Compound; Symmetry; System; Method; Remark; Result; measured
MgCdSn2Sb4; I-4; -; GGA-PBEsol; -; "density 5.204 g/cm³; mean distance to the nearest neighbour 2.809 Å; lattice constant a 6.532 Å; lattice constant c 12.88 Å; mean distance from the Sb site to its 4 nearest neighbours 2.815 Å"; -
Ge2SbInSe5; P3m1; -; rVV10; -; "density 5.584 g/cm³; mean distance to the nearest neighbour 2.815 Å; lattice constant a 4.075 Å; lattice constant c 16.06 Å; mean distance from the Se site to its first shell of neighbours 2.888 Å"; -
TiMoGe; R3m; -; GGA-PBE; -; "density 6.732 g/cm³; mean distance to the nearest neighbour 2.586 Å; lattice constant a 4.198 Å; mean distance from the Ge site to its 6 nearest neighbours 2.586 Å"; -
Sb3Al2N2P3; R3m; at 2.5 GPa; GGA-PBEsol; -; "density 4.598 g/cm³; mean distance to the nearest neighbour 2.232 Å; mean distance from the Sb site to its 4 nearest neighbours 2.620 Å"; -
BaSrZr2O6; Fm-3m; -; GGA-PBEsol; -; "density 5.793 g/cm³; mean distance to the nearest neighbour 2.254 Å"; -
Pb2HfTiO6; Fm-3m; -1% (001) biaxial strain; r²SCAN; -; "density 9.495 g/cm³; mean distance to the nearest neighbour 2.135 Å; shortest distance from Ti to its first shell of neighbours 1.942 Å; longest distance from Ti to its first shell of neighbours 1.983 Å; strain normal to the (001) plane 0.718 %"; -
C11Si; Cm; -; GGA-PBE; -; "density 3.410 g/cm³; mean distance to the nearest neighbour 1.568 Å; lattice constant a 13.73 Å; lattice constant b 2.623 Å; lattice constant c 4.590 Å; β of the conventional cell 109.3 °"; -
Co3Ag3Sn2; Pmm2; -; GGA-PBEsol; -; "density 9.944 g/cm³; mean distance to the nearest neighbour 2.625 Å; lattice constant a 4.424 Å; lattice constant b 5.612 Å; lattice constant c 4.963 Å; mean distance from the Ag site to its 12 nearest neighbours 2.818 Å"; -
B2 TiOs; Pm-3m; -; GGA-PBE; -; "density 13.36 g/cm³; mean distance to the nearest neighbour 2.679 Å; lattice constant a 3.093 Å; mean distance from the Ti site to its 8 nearest neighbours 2.679 Å"; a = 3.077 Å (B2)
In2TeN; Imma; -; r²SCAN; -; "density 5.380 g/cm³; mean distance to the nearest neighbour 2.409 Å; lattice constant a 6.440 Å; lattice constant b 6.997 Å; lattice constant c 10.17 Å; mean distance from the N site to its 2 nearest neighbours 2.218 Å"; -
TiO2 (titanium dioxide); Fd-3m; +1.5% (001) biaxial strain; LDA; -; "density 1.851 g/cm³; mean distance to the nearest neighbour 1.799 Å; shortest distance from O to its first shell of neighbours 1.799 Å; longest distance from O to its first shell of neighbours 1.799 Å; strain normal to the (001) plane -2.401 %"; unstrained TiO2 (rutile, P42/mnm): density 4260 kg/m³, or 4.26 g/cm³ (298 K)
Fe2PtNi; Pmmm; -; GGA-PBEsol; -; "density 12.47 g/cm³; mean distance to the nearest neighbour 2.484 Å; lattice constant a 2.613 Å; lattice constant b 3.611 Å; lattice constant c 5.157 Å; mean distance from the Ni site to its 12 nearest neighbours 2.555 Å"; -
SnWS5; I4mm; -; GGA-PBE; -; "density 3.239 g/cm³; mean distance to the nearest neighbour 2.333 Å; lattice constant a 6.024 Å; lattice constant c 13.08 Å; mean distance from the S site to its 2 nearest neighbours 2.600 Å"; -
Pb4SnS5; I4/mmm; -; GGA-PBEsol; -; "density 7.294 g/cm³; mean distance to the nearest neighbour 2.906 Å; lattice constant a 4.147 Å; lattice constant c 29.33 Å; mean distance from the S site to its 6 nearest neighbours 2.933 Å"; -
PbAl2TiO6; P4/mmm; -; r²SCAN; -; "density 6.749 g/cm³; mean distance to the nearest neighbour 1.967 Å; lattice constant a 3.674 Å; lattice constant c 7.383 Å; mean distance from the Ti site to its 12 nearest neighbours 2.476 Å"; -
AgCuAsS3; Cc; -; GGA-PBE; -; "density 4.561 g/cm³; mean distance to the nearest neighbour 2.324 Å; lattice constant a 6.658 Å; lattice constant b 11.03 Å; lattice constant c 7.521 Å; β of the conventional cell 115.4 °"; -
Heusler TiFe2Sn; -; +1% (001) biaxial strain; GGA-PBEsol; -; "density 8.585 g/cm³; mean distance to the nearest neighbour 2.595 Å; shortest distance from Sn to its first shell of neighbours 2.595 Å; longest distance from Sn to its first shell of neighbours 2.595 Å; strain normal to the (001) plane -0.699 %"; -
Hg2CuSn; Fm-3m; -; GGA-PBE; -; "density 10.84 g/cm³; mean distance to the nearest neighbour 3.073 Å; lattice constant a 7.098 Å; mean distance from the Hg site to its 8 nearest neighbours 3.073 Å"; -
AgAl; R-3m; -; r²SCAN; -; "density 6.817 g/cm³; mean distance to the nearest neighbour 2.791 Å; lattice constant a 2.920 Å; lattice constant c 13.34 Å; mean distance from the Ag site to its 6 nearest neighbours 2.791 Å"; -
rock-salt chromium nitride; Fm-3m; -; GGA-PBEsol; not the ground state; "density 6.600 g/cm³; mean distance to the nearest neighbour 2.025 Å; lattice constant a 4.050 Å; mean distance from the Cr site to its 6 nearest neighbours 2.025 Å"; density 6.14 g/cm³ (cubic, theoretical), a = 4.15 Å (cubic, 298 K)
TiCl4 (titanium tetrachloride); P2/c; -; r²SCAN+D3(BJ); -; "density 2.573 g/cm³; mean distance to the nearest neighbour 2.253 Å; lattice constant a 6.093 Å; lattice constant b 7.150 Å; lattice constant c 5.921 Å; β of the conventional cell 108.4 °"; TiCl4 (P21/c): density 2.06 g/cm³ (solid)
ZrSiO4 (zirconium silicate); P-6m2; -; r²SCAN; -; "density 2.175 g/cm³; mean distance to the nearest neighbour 1.700 Å; lattice constant a 5.844 Å; lattice constant c 9.460 Å; mean distance from the Zr site to its 4 nearest neighbours 1.952 Å"; ZrSiO4 (zircon (metamict)): density 4.531 g/cm³ (298 K, metamict, radiation-damaged)
LiAg2Al; P4/mmm; P4/mmm configuration, 33% heteroatomic pairs; r²SCAN; -; "density 6.691 g/cm³; mean distance to the nearest neighbour 2.716 Å"; -
CoNiRhAl; I-4m2; -; GGA-PBEsol; -; "density 8.622 g/cm³; mean distance to the nearest neighbour 2.544 Å; lattice constant a 3.689 Å; lattice constant c 7.007 Å; mean distance from the Rh site to its 12 nearest neighbours 2.565 Å"; -
Sn5GePb4; Imm2; -; LDA; -; "density 7.185 g/cm³; mean distance to the nearest neighbour 2.785 Å; lattice constant a 4.608 Å; lattice constant b 23.02 Å; lattice constant c 6.514 Å; mean distance from the Pb site to its 4 nearest neighbours 2.841 Å"; -
Ta5MoN6; Pmm2; -; r²SCAN; -; "density 14.02 g/cm³; mean distance to the nearest neighbour 2.214 Å; lattice constant a 2.938 Å; lattice constant b 8.622 Å; lattice constant c 5.071 Å; mean distance from the Mo site to its 6 nearest neighbours 2.218 Å"; -
SnGeSi2O8; P321; P321 configuration, 100% heteroatomic pairs; GGA-PBEsol; -; "density 2.852 g/cm³; mean distance to the nearest neighbour 1.682 Å; lattice constant a 5.236 Å; lattice constant c 18.42 Å"; -
C14 ScOs2; -; +1.5% strain applied along the [1-100] axis; r²SCAN; -; "density 14.18 g/cm³; mean distance to the nearest neighbour 2.684 Å; shortest distance from Os to its first shell of neighbours 2.474 Å; longest distance from Os to its first shell of neighbours 3.075 Å; mean transverse strain -0.576 %"; -
CuSbSe2; P3m1; -; GGA-PBE; -; "density 5.356 g/cm³; mean distance to the nearest neighbour 2.517 Å; lattice constant a 4.105 Å; lattice constant c 7.294 Å; mean distance from the Cu site to its 4 nearest neighbours 2.421 Å"; -
CaNi2Si2; I4/mmm; -; GGA-PBE; -; "density 4.584 g/cm³; mean distance to the nearest neighbour 2.469 Å; lattice constant a 4.004 Å; lattice constant c 9.654 Å; mean distance from the Ca site to its 16 nearest neighbours 3.117 Å"; a = 3.987, c = 9.672 Å (diffraction)
GaBNSb; R3m; -; GGA-PBEsol; -; "density 5.976 g/cm³; mean distance to the nearest neighbour 1.849 Å; lattice constant a 3.465 Å; lattice constant c 17.34 Å; mean distance from the Ga site to its 3 nearest neighbours 2.089 Å"; -
HfVS4; Pc; -; GGA-PBEsol; -; "density 5.497 g/cm³; mean distance to the nearest neighbour 2.326 Å; lattice constant a 6.023 Å; lattice constant b 5.652 Å; lattice constant c 6.429 Å; β of the conventional cell 99.16 °"; -